tetragonal Ti<sub>3</sub>RhMnCo (I4/mmm) by DFT-HSE06 => DOS within ~0.4 eV of E<sub>F</sub> 0.324 states/eV per atom, spin polarization P close to the Fermi level 44.08 %, maximum atom-resolved spin moment 1.714 Bohr magnetons
PtSSe (R-3m) by HSE06+D3(BJ) => calculated VBM–CBM gap 0.2 eV
trigonal HfW<sub>2</sub>O<sub>8</sub> (P-3m1), -1.6% biaxial strain in the (0001) plane by HSE06+D3 => ε<sub>⊥</sub> (normal to the (0001) plane) 2.853 %
tetragonal Rb<sub>3</sub>AuI<sub>2</sub> (I4/mmm) by PET-MAD-S 1.6 (machine-learned potential) => lowest ω<sub>opt</sub>(Γ) (< 0 if imaginary) 17.60 cm⁻¹
hexagonal TiS (P-6m2) by DFT-PBEsol => heat of formation -1.7 eV per atom [lab value: TiS (P63/mmc): formation enthalpy = -65 kcal/mol, or -1.41 eV/atom (298 K)]
monoclinic Hg<sub>2</sub>Mg<sub>3</sub>ZnS<sub>4</sub>Se<sub>2</sub> (Pm) by DFT-r2SCAN => hole effective mass (harmonic mean over directions) 0.358 m0, highest Γ-point phonon frequency of the simulation cell 343.2 cm⁻¹, enthalpy of mixing ΔH<sub>mix</sub> from the R3m end members HgZn<sub>2</sub>S<sub>2</sub>Se and HgMg<sub>2</sub>S<sub>2</sub>Se 5.228 meV/atom
Cd5S2Se3 (R-3m) by DFT-HSE06 => atomic volume 22 A^3/atom
tetragonal HfPtPd<sub>2</sub> (P4/mmm) by vdW-DF2 => Debye temperature from elastic constants 270.9 K
K2Li2ZrTe4 (C222) by DFT-r2SCAN => hole effective mass (harmonic mean over directions) 0.671 m0
trigonal SrSn<sub>2</sub> (P-3m1) by SG4 => DOS within ~0.2 eV of E<sub>F</sub> 0.146 states/eV per atom, direction-averaged Drude plasma frequency 2.050 eV, ab-plane unscreened plasma frequency 2.284 eV, bare c-axis plasma frequency ω<sub>p</sub>,c 1.473 eV, ρ<sub>0λ</sub> averaged over transport directions 66.13 10⁻¹⁶ Ω m², basal-plane resistivity scaling figure of merit (ρ<sub>0λ</sub>) 54.90 10⁻¹⁶ Ω m²
tetragonal CdZnGeS<sub>4</sub> (I-4) by DFT-r2SCAN (remark: without LO-TO splitting) => highest-frequency Γ mode without LO–TO splitting 391 cm⁻¹
tetragonal GdSnC (P4/nmm), on the lattice of GdSnO by DFT-HSE06 => DOS within ~0.2 eV of E<sub>F</sub> 0.504 states/eV per atom, maximum atom-resolved spin moment 6.950 Bohr magnetons
monoclinic Rb<sub>2</sub>AuAgTe<sub>2</sub> (C2/m) by DFT-r2SCAN (remark: without LO-TO splitting) => highest-frequency Γ mode without LO–TO splitting 217 cm⁻¹
cubic MgSiF<sub>6</sub> (Fm-3m) by DFT (LDA) => atomic volume 12 A^3/atom
orthorhombic NaYSeTe (I2<sub>1</sub>2<sub>1</sub>2<sub>1</sub>), +1.6% biaxial strain in the (001) plane by DFT-PBEsol (remark: without LO-TO splitting) => highest-frequency Γ mode without LO–TO splitting 224 cm⁻¹
tetragonal Mg<sub>5</sub>ZnO<sub>6</sub> (P4/mmm), +1% biaxial strain in the (001) plane by PET-MAD-S 1.6 (machine-learned potential) => Tr(κ<sub>L</sub>)/3 at 300 K 17.21 W m⁻¹ K⁻¹, κ<sub>ph</sub>(300 K) perpendicular to the c axis 19.17 W m⁻¹ K⁻¹, lattice thermal conductivity in the c direction at 300 K 13.30 W m⁻¹ K⁻¹, Tr(κ<sub>L</sub>)/3 at 300 K with zero isotopic mass variance 18.00 W m⁻¹ K⁻¹
rock-salt NbC (Fm-3m), +1% biaxial strain in the (110) plane by DFT-r2SCAN => atomic volume 11 A^3/atom [lab value: unstrained NbC (Fm-3m): volume = 11.16 Å³/atom (diffraction)]
Sr2CuS3 (Immm) by DFT-HSE06 => DOS within ~0.2 eV of E<sub>F</sub> 0.092 states/eV per atom
orthorhombic TaPt<sub>2</sub> (Cmcm), +0.75% uniaxial strain along [100] by DFT-PBEsol => lattice parameter a 8.453 Å, length of lattice vector b 4.787 Å, c-axis lattice parameter 4.715 Å, density 19.88 g cm⁻³, ⟨d<sub>NN</sub>⟩ 2.706 Å, distance from platinum to the closest atom in its first coordination shell 2.706 Å [lab value: TaPt2 (Cmcm): a = 8.403, b = 4.785, c = 4.744 Å (diffraction, on the paper's own axes)]
monoclinic Sb<sub>4</sub>Te<sub>4</sub>SeS (P2/m) by r2SCAN+D3(BJ) (remark: without LO-TO splitting) => highest-frequency Γ mode without LO–TO splitting 188 cm⁻¹
cubic ScTiAl<sub>4</sub> (F-43m) by DFT-HSE06 => DOS within ~0.2 eV of E<sub>F</sub> 0.360 states/eV per atom, G<sub>H</sub> 90.51 GPa, Young's modulus (Voigt–Reuss–Hill average) 211.7 GPa, second-order elastic constant C<sub>11</sub> 237.3 GPa, second-order elastic constant C<sub>12</sub> 41.44 GPa, second-order elastic constant C<sub>44</sub> 85.88 GPa
HfAuAl (F-43m) by optPBE-vdW => conduction-band effective mass 0.34 m0
orthorhombic InNbO<sub>4</sub> (Pnc2) by rMS-RPBEl => calculated minimum direct band gap 3.590 eV
monoclinic K<sub>2</sub>HSeI (P2<sub>1</sub>/m) by DFT-r2SCAN => calculated VBM–CBM gap 3.7 eV
Mg3SeO2 (Cmc21) by DFT-HSE06 => hole effective mass (harmonic mean over directions) 1.611 m0
RuPtO4 (Cmmm) by DFT-PBEsol => lowest ω<sub>opt</sub>(Γ) (< 0 if imaginary) 82.33 cm⁻¹
CaAuInGa (C2/m), at 3 GPa by DFT-PBEsol => lowest ω<sub>opt</sub>(Γ) (< 0 if imaginary) 67.63 cm⁻¹
triclinic CsMgBeBr<sub>5</sub> (P1) by WC => calculated minimum direct band gap 4.204 eV
orthorhombic Sc<sub>2</sub>NiAs (Amm2), -3% biaxial strain in the (001) plane, other dimensions held by DFT-HSE06 => DOS within ~0.2 eV of E<sub>F</sub> 0.358 states/eV per atom, mean Fermi speed 4.284 10⁵ m/s, ΔE vs. the undeformed cell 27.92 meV/atom, average in-plane normal stress (+ tensile, − compressive) -9.104 GPa
Ga2AlPN2 (Imm2) by DFT-HSE06 => calculated minimum direct band gap 1.031 eV
rhombohedral RbZn<sub>4</sub>P<sub>3</sub> (R-3m) by DFT-PBEsol => incompressibility 57 GPa
triclinic Ca<sub>4</sub>AsP<sub>11</sub> (P1), +1% biaxial strain in the (100) plane by DFT-PBEsol (remark: doubtful) => average high-frequency dielectric constant 12.19, isotropically averaged refractive index n(λ → ∞) 3.491